Calculated properties

crystal	space group	case	expt.	theory	remark	result
beta-Ge3N4	P63/m	neutral Ge vacancy, 28-atom cell	-	GGA-PBEsol	-	total magnetization of the cell 4 Bohr magnetons
monoclinic Ga6P3Sb2As	C2	-	-	PBE+D3(BJ)	doubtful: it includes the strain energy of another functional's geometry	E_f -0.24 eV/atom
tetragonal cerium hafnium oxide CeHfO4	P4/mmm	-	-	GGA-PBE	-	average volume per atom 12.2 Å^3/atom
monoclinic Sn3TiS7Se	Cm	Al-for-Sn substitution (Al_Sn) (next to 6 S), 1-in-6 replacement	-	revTPSS	doubtful: it includes the strain energy of another functional's geometry	substitutional energy -0.69 eV
Ag3VO4	C2/c	-	-	GGA-PBE	-	average electron effective mass 1.29 mₑ
TaNb	-	(010) film, about 14 Å thick ({110} on the underlying cubic axes), with V for the outermost Nb	-	GGA-PBEsol	-	electronic DOS in a window of about ±0.2 eV centered on the Fermi energy 1.503 states/eV per atom
monoclinic W-Mo compound WMo	C2/m	neutral antisite W on the Mo sublattice (W_Mo) (next to 4 Mo and 4 W), supercell of 24 atoms	-	r²SCAN	-	electronic DOS in a window of about ±0.4 eV centered on the Fermi energy 0.510 states/eV per atom
4H-ZnS	P63mc	neutral S vacancy (site 1 of 2), 32-atom cell	-	GGA-PBEsol	-	average outward breathing displacement of the defect's nearest neighbours -0.218 angstrom; max. displacement of host atoms 0.552 angstrom
rhombohedral CdSnSeTe	R3m	-	-	r²SCAN	-	electronic DOS in a window of about ±0.2 eV centered on the Fermi energy 0.125 states/eV per atom
α-silicon nitride	-	O-for-N substitution (O_N) (site 1 of 4), 1-in-16 replacement	-	mBJ	-	total magnetization of the cell 1 Bohr magnetons; max. atomic spin moment ms 0.332 Bohr magnetons
monoclinic tin platinum sulfide SnPtS4	P2/m	-	-	PBE+D3(BJ)	-	average volume per atom 20.0 Å^3/atom
D019 Co3Nb(0001) slab	-	film thickness 8.3 Å	-	RPBE	-	work function φ 4.81 eV
trigonal hafnium zirconium tantalum nitride Hf2ZrTa3N6	P3m1	neutral Hf vacancy (V_Hf) (site 2 of 2), supercell of 48 atoms	-	GGA-PBEsol	-	electronic DOS in a window of about ±0.4 eV centered on the Fermi energy 0.252 states/eV per atom
trigonal Mo2NbCN2(11-20) slab	P3m1	film thickness 5.8 Å	-	PET-OMAD-S (machine-learned potential)	-	E_surf 2.69 J m⁻²
3R-molybdenum diselenide	-	ultrathin sheet, 4-layer stack	bulk MoSe2 (P63/mmc): smallest direct gap = 1.54 eV (spectroscopic ellipsometry)	optB86b-vdW	-	calculated minimum direct energy gap 1.340 eV
trigonal lithium hexafluorostannate	P-31m	-	-	r2SCAN+D3(BJ)	-	calculated energy gap 6.37 eV